{"formula": "Ti3WAl2C2", "sg": "P3m1, No. 156", "case": "Ag-for-Ti substitution (AgTi) (site 2 of 3), 1 in 12", "xc": "AM05", "density of states within about 0.4 eV of the Fermi energy [states/eV per atom]": 0.458}
{"formula": "Cs2Ga2AsPO", "sg": "Cm, No. 8", "xc": "GGA-PBEsol", "computed Eg [eV]": 1.04}
{"formula": "CdZn2Se3", "sg": "I-4m2", "xc": "r²SCAN", "a-axis length [Å]": 4.095, "c lattice constant [Å]": 17.63}
{"formula": "MgZnSe2(100) surface", "sg": "Pna2_1, No. 33", "case": "10.6 Å film", "xc": "HSE", "E_surf [J m⁻²]": 0.38}
{"formula": "Y8InSn5", "sg": "I-4, No. 82", "case": "neutral Y vacancy (VY) (site 1 of 2), 28-atom cell, from the pure elements", "xc": "r²SCAN", "formation energy [eV]": 2.89}
{"formula": "Nb5TiC6", "sg": "C2/m, No. 12", "xc": "PET-OMat-S (machine-learned potential)", "Voigt–Reuss–Hill shear modulus [GPa]": 160.2, "Hill Young's modulus EH [GPa]": 404.1, "Poisson's ratio (Hill)": 0.261, "polycrystalline longitudinal sound velocity [km s⁻¹]": 8.301, "isotropic aggregate VS [km s⁻¹]": 4.718, "elastic-constant Debye temperature TD [K]": 697.1}
{"formula": "In2Al2PSb3", "sg": "P1, No. 1", "case": "Ge-for-Sb substitution (GeSb) (site 2 of 3), 1 in 12", "xc": "AM05", "remark": "doubtful: it includes the strain energy of another functional's geometry", "substitutional energy [eV]": 0.71}
{"formula": "NbIr2Cu", "case": "(100) film, about 8 Å thick ({110} on the underlying tetragonal axes)", "xc": "rev-vdW-DF2", "WF [eV]": 4.90}
{"formula": "ScGaN2(10-10) surface", "sg": "R-3m, No. 166", "case": "3.6 Å film", "xc": "GAM", "remark": "doubtful: it includes the strain energy of another functional's geometry", "E_surf [J m⁻²]": 1.28}
{"formula": "Cu7Al", "sg": "Fm-3m, No. 225", "case": "neutral Al vacancy (VAl), 32-atom cell, Al-rich", "xc": "r²SCAN", "formation energy [eV]": 2.07}
{"formula": "WMoO6", "sg": "Pm, No. 6", "xc": "HSEsol", "remark": "doubtful", "hole effective mass mh* harmonically averaged over directions [m0]": 1.609}
{"formula": "YBiO4", "sg": "C2/c, No. 15", "xc": "GGA-PBEsol", "computed Eg [eV]": 0.72}
{"formula": "Mg5In", "sg": "R32", "case": "(10-10) surface, 7.9 Å film", "xc": "GGA-PBEsol", "E_surf [J m⁻²]": 0.76}
{"formula": "In3GaAl4N8", "sg": "Pm, No. 6", "case": "neutral In self-interstitial (In(i)), 32-atom cell, from the pure elements", "xc": "r²SCAN", "formation energy [eV]": 8.02}
{"formula": "Eu2PBr(11-20) surface", "sg": "R-3m, No. 166", "case": "6.3 Å film", "xc": "r²SCAN", "computed Eg [eV]": 0.00}
{"formula": "Sc2Ni2O7", "sg": "Fd-3m, No. 227", "case": "Ti-for-Sc substitution (TiSc), 1 in 8", "xc": "HSE", "computed largest Eg near the Fermi energy [eV]": 1.845, "computed HOMO-LUMO energy gap ΔEHL [eV]": 0.000}
{"formula": "Ir3Pt", "sg": "I4/mmm", "case": "neutral C interstitial, 32-atom cell", "xc": "optB86b-vdW", "density of states within about 0.4 eV of the Fermi energy [states/eV per atom]": 1.099}
{"formula": "Sr2RhPtN", "sg": "P4/mmm, No. 123", "xc": "GAM", "density of states within about 0.4 eV of the Fermi energy [states/eV per atom]": 0.415}
{"formula": "rhombohedral BiAlO3", "sg": "R3c, No. 161", "case": "Fe-for-Al substitution (FeAl), 1 in 8", "xc": "r²SCAN", "total magnetization of the cell [Bohr magnetons]": 5, "maximum atom-resolved spin moment [Bohr magnetons]": 4.108}
{"formula": "BiSb3Se4Te2", "sg": "P1", "case": "P substituting for Sb (site 2 of 3), 1 in 9", "xc": "HSE06+D3(BJ)", "substitutional energy [eV]": 0.84}
{"formula": "scheelite-type ScVO4", "sg": "I4_1/a, No. 88", "case": "Ru-for-Sc substitution (Ru(Sc)), 1 in 10", "xc": "HSE", "computed largest Eg near the Fermi energy [eV]": 2.142, "computed HOMO-LUMO energy gap ΔEHL [eV]": 2.142, "total magnetization of the cell [Bohr magnetons]": 1, "maximum atom-resolved spin moment [Bohr magnetons]": 0.731, "experiment": "undoped ScVO4 (I41/amd): optical gap = 3.49 eV (77 K, lowest band of the luminescence excitation spectrum)"}
{"formula": "YSc4Ir5", "sg": "P4/mmm, No. 123", "case": "Mg-for-Sc substitution (MgSc) (8-fold site), 1 in 16", "xc": "HSE", "remark": "doubtful: it includes the strain energy of another functional's geometry", "substitutional energy [eV]": 1.36}
{"formula": "MgCdSSe(110) surface", "sg": "P4/mmm, No. 123", "case": "16.3 Å film", "xc": "DFT-LDA", "WF [eV]": 5.18}
{"formula": "YRuRhSn(110) surface", "sg": "F-43m, No. 216", "case": "6.9 Å film", "xc": "r²SCAN", "E_surf [J m⁻²]": 1.48}